Computed values

zirconium nitride chloride (P2₁3, No. 198) / r2SCAN+rVV10 / V/N: 16.0 Å³ per atom; vs expt.: ZrNCl (R-3m): volume = 17.29 Å³/atom (diffraction)
V₃SbH₄ (P4/mmm, No. 123), double counting: fixed, kelvin: 600 / PBEsol+DMFT at 600 K with a fixed double counting / magnetic-ion character at the poorer band edge in DMFT, set to 0 if gapless or if a wide band determines the gap: 0.0 %
copper(I) bromide (Fm-3m, No. 225) / DFT-r2SCAN / K0: 59 GPa; vs expt.: CuBr (F-43m): bulk modulus = 38.7 GPa
lanthanum magnesium indium carbide (La₆MgInC₂) (Pmc2₁, No. 26) / r2SCAN+rVV10 / computed energy band gap: 0.00 eV
NiAsS (P213) / DFT-r2SCAN (remark: the magnetic order is undecided) / maximum on-site magnetic moment: 0.36 μ_B / μ0M: 0.10 T / magnitude of the spin polarisation P at the Fermi energy: 27 % / magnetic energy difference ΔE = E_other − EFM (lowest-energy other order): 1 meV per magnetic atom
La2MnTiO6 (P21/c) / r2SCAN+U / formation energy: -3.39 eV/atom
brucite-type ferrous hydroxide / DFT-r2SCAN / maximum on-site magnetic moment: 3.49 μ_B / μ0M: 0.00 T / magnetic energy difference ΔE = E_other − EFM (lowest-energy other order): -1 meV per magnetic atom; vs expt.: ordered moment = 3.5 μB (for Fe, 10 K, neutron powder diffraction)
rubidium molybdenum selenide (Rb₂MoSe₄) (Pnma, No. 62), compare: mixture / RPBE / V0 (RPBE): 40.97 Å³ per atom / energy of formation E_f at the RPBE level: -0.843 eV/atom
Re-Os-Pd compound Re₅Os₃Pd₄ (P3m1, No. 156) / DFT-r2SCAN / density: 18.37 g cm⁻³ / ΔE vs. competing phases: 35 meV/atom / energy of cohesion: 6.56 eV/atom / Fermi-level density of states: 0.90 per eV per atom
lanthanum uranium oxide (LaUO₄) (C2/c, No. 15) / DFT-PBE / maximum on-site magnetic moment: 0.84 μ_B / μ0M: 0.13 T / magnetic energy difference ΔE = E_other − EFM (lowest-energy other order): 3 meV per magnetic atom
RbZn₂PS (I4mm, No. 107) / G₀W₀@r2SCAN, before the exciton / computed G₀W₀ quasiparticle gap (excitonic effects neglected): 3.13 eV
ordered Sn₀.₅Ge₀.₅Te (R3m, No. 160) / rev-vdW-DF2 / computed minimum direct energy gap: 0.52 eV
CoFeO(PO₄) (C2/c, No. 15) / r2SCAN+U / density: 4.24 g cm⁻³ / ΔE vs. competing phases: 15 meV/atom
rubidium bismuth copper chloride (Rb₂BiCuCl₆) (I4/m, No. 87) / HSEsol / magnetization M: 0.00 Bohr magnetons per atom
MgFeGa2 (Pnma) / DFT-r2SCAN / magnetization M: 0.00 Bohr magnetons per atom
Ni₂O₃(ClO₄) (P-3, No. 147) / DFT-r2SCAN (remark: the magnetic order is undecided) / maximum on-site magnetic moment: 1.69 μ_B / μ0M: 0.08 T / magnetic energy difference ΔE = E_other − EFM (lowest-energy other order): 0.0 meV per magnetic atom
potassium manganese fluoride (K₄Mn₃F₁₂) (Cmmm, No. 65) / DFT-PBE / density: 3.05 g cm⁻³ / energy of cohesion: 4.18 eV/atom
barium thorium arsenide (BaThAs₂) (R-3m, No. 166) / r2SCAN+rVV10 / V/N: 31.6 Å³ per atom
cobalt rhenium oxide (CoReO₄) (C2/m, No. 12) / r2SCAN+U+rVV10 / formation energy: -1.65 eV/atom
Sc₂O₂Se (P-3m1, No. 164) / DFT-r2SCAN / density: 4.66 g cm⁻³ / ΔE vs. competing phases: 11 meV/atom
tantalum osmium carbide (Ta₃Os₂C₃) (I4/mmm, No. 139), without spin polarization / DFT-r2SCAN / density: 16.57 g cm⁻³ / energy of cohesion: 8.27 eV/atom / Fermi-level density of states: 0.377 per eV per atom
Li8Sb2O7 (Cm) / DFT-r2SCAN / V/N: 11.6 Å³ per atom
Th-Ru-Pt-Al compound Th₃RuPt₂Al₃ (P-62m, No. 189) / DFT-r2SCAN / V/N: 21.0 Å³ per atom
NbO2F (P3m1) / DFT-r2SCAN / V/N: 16.4 Å³ per atom